First-principles data

Compound	Space group	Case	Theory	Remark	Result	measured
tetragonal NbPd₂Zr₃	P4/mmm	-	LDA	-	calculated energy band gap 0.00 eV	-
orthorhombic GaRh₅S₈	F222	Se-on-S substitution (next to 1 Ga and 3 Rh), 1/16 substitution	r2SCAN	-	electronic density of states near the Fermi level (within about 0.4 eV) 0.341 states/eV per atom	-
cubic plumbous oxide	Fm3̄m	-	r2SCAN	-	mean atomic volume 17.7 Å3/atom	PbO (P4/nmm): volume 19.65 Å³/atom (30 K, diffraction)
tetragonal Al₅IrNi₂Rh₂	P4/mmm	-	PBEsol	-	electronic density of states near the Fermi level (within about 0.2 eV) 0.418 states/eV per atom; Voigt–Reuss–Hill shear modulus 86.45 GPa; VRH-averaged elastic modulus E 227.1 GPa; second-order elastic constant C11 291.4 GPa; second-order elastic constant C12 145.1 GPa; second-order elastic constant C13 177.4 GPa	-
Cu2ZnGeTe4	I-42m	Zr substituting for Zn, 1 in 4	HSE06	doubtful: it includes the strain energy of another functional's geometry	substitution energy E_sub 0.27 eV	-
monoclinic BiIn₃Sn	P2₁/m	-	r2SCAN	without LO-TO splitting	highest Γ-point phonon frequency 115 1/cm	-
tetragonal Hg₂In₃Li₃Se₈	P4̄	-	HISS	-	calculated energy band gap 2.17 eV	-
Na4MoN2O2	P-1	neutral O vacancy (4-fold site), 36-atom cell	HSE06	-	displacement d_max of the most displaced host atom 0.130 Å	-
Y2RuFe3	P63/mmc	(10-10) surface, 8.7 Å film	r2SCAN	-	calculated energy band gap 0.00 eV	-
tetragonal Al₄Ir₃Pt	P4/mmm	neutral H interstitial, supercell size: 32 atoms, reference: pure elements	r2SCAN	-	formation enthalpy 1.42 eV	-
tetragonal Al₄CuRu₃	P4/mmm	-	PBEsol	-	electronic density of states near the Fermi level (within about 0.4 eV) 0.410 states/eV per atom	-
L12 Pt3Sn	Pm-3m	Au substituting for Pt, 16.7% Au	r2SCAN	-	lattice parameter a 4.052 Å; average nearest-neighbor distance at the 12-coordinate dopant site 2.866 Å; relative change in volume per atom 1.991 %	-
tetragonal Si₂Ti₃	P4/mbm	neutral O interstitial, 30-site supercell, μ_Ti at the Ti-rich limit	PBEsol	-	formation enthalpy -4.32 eV	-
(001)-oriented orthorhombic HfIn₆Ti₅ surface	Immm	film 19.0 angstroms in thickness	r2SCAN	-	work function Φ 4.17 eV	-
monoclinic PtS₅Sn₃Te₃	Cm	Al-on-Sn substitution (site 1 of 3), 1/6 substitution	rVV10	-	lattice parameter a 25.17 Å; b 3.771 Å; lattice parameter c 6.693 Å; average nearest-neighbor distance at the 6-coordinate dopant site 2.684 Å; relative change in volume per atom -1.398 %	-
(0001)-oriented hexagonal H₃O₃Y surface	-	film 3.5 angstroms in thickness	r2SCAN	-	ionization potential (IP) 6.21 eV	-